First-principles data

[PBEsol] hexagonal La2O3 (P6/mmm, #191): lattice constant a = 6.299 Å, lattice constant c = 3.251 Å, density = 4.843 g/cm³, mean distance to the nearest neighbour = 2.439 Å, shortest distance from O to its first shell of neighbours = 2.439 Å, longest distance from O to its first shell of neighbours = 2.439 Å [measured: La2O3 (P-3m1): density 6.51 g/cm³ (approximate)]
[MACE-MPA-0 (machine-learned potential)] tetragonal NiAg2 (I4/mmm, #139): bulk modulus = 102 GPa
[PET-MAD-S 1.6 (machine-learned potential)] cubic LiAgIn2 (F-43m, #216): volume = 20.1 Å³ per atom
[MACE-MPA-0 (machine-learned potential)] WC-type NbN, +3% (0001) biaxial strain: volume = 11.4 Å³ per atom [measured: unstrained NbN (P-6m2): volume 10.44 Å³/atom (diffraction)]
[PBEsol] hexagonal Li6ZnS4 (P6_3mc, #186): elastic Debye temperature = 328.3 K
[HSE06@PBE] rhombohedral ZnSiO3 (R32, #155): calculated band gap = 4.92 eV
[PBE] WCo3 (Pmmm), spins alternating (110) planes: net magnetic moment = 0.00 μB per atom
[MACE-MPA-0 (machine-learned potential)] orthorhombic Nb4CN3 (Imm2, #44), uniaxial strain ∥ [010]: +3.6%: energy relative to the unstrained cell = 24.61 meV/atom, uniaxial stress, positive in tension = 19.70 GPa
[PBEsol] monoclinic Zr8C3N5 (C2/m, #12), ordering with C2/m symmetry, 54% of pairs unlike: density = 7.138 g/cm³, mean distance to the nearest neighbour = 2.290 Å, lattice constant a = 10.79 Å, lattice constant b = 3.253 Å, lattice constant c = 11.26 Å, β of the conventional cell = 100.2 °
[PBE] cubic Ba2BiNbO6 (Fm-3m, #225): elastic constant C44 = 37.22 GPa, Poisson's ratio (Hill average) = 0.314, longitudinal speed of sound in a polycrystal = 5.326 km/s, transverse speed of sound in a polycrystal = 2.773 km/s, elastic Debye temperature = 364.6 K
[rigid-ion Morse (force field)] 2H delafossite CuAlO2, uniaxial strain ∥ [0001]: -3%: lowest optical phonon at the zone centre (negative if imaginary) = -136.3 cm⁻¹
[PBE] BaSrZr2O6 (P4/mmm), at 3 GPa: lattice constant a = 4.175 Å, lattice constant c = 8.349 Å, density = 5.745 g/cm³, mean distance to the nearest neighbour = 2.251 Å, mean distance from the Zr site to its 6 nearest neighbours = 2.087 Å
[PBEsol] LiO4I, atomically thin sheet: mean in-plane Young's modulus of the sheet = 14.63 N/m
[PBE] InGa3N4 (Cm), -0.5% biaxial strain in the (100) plane: hole mass (harmonic mean over directions) = 0.302 m_e, energy relative to the unstrained cell = 0.728 meV/atom, mean in-plane stress, positive in tension = -1.703 GPa
[r2SCAN] monoclinic GaSc2BN4 (Pm, #6): mean electron effective mass = 0.83 electron masses
[PBEsol] trigonal GaAl2As2Bi (P3m1, #156): formation energy = -0.15 eV per atom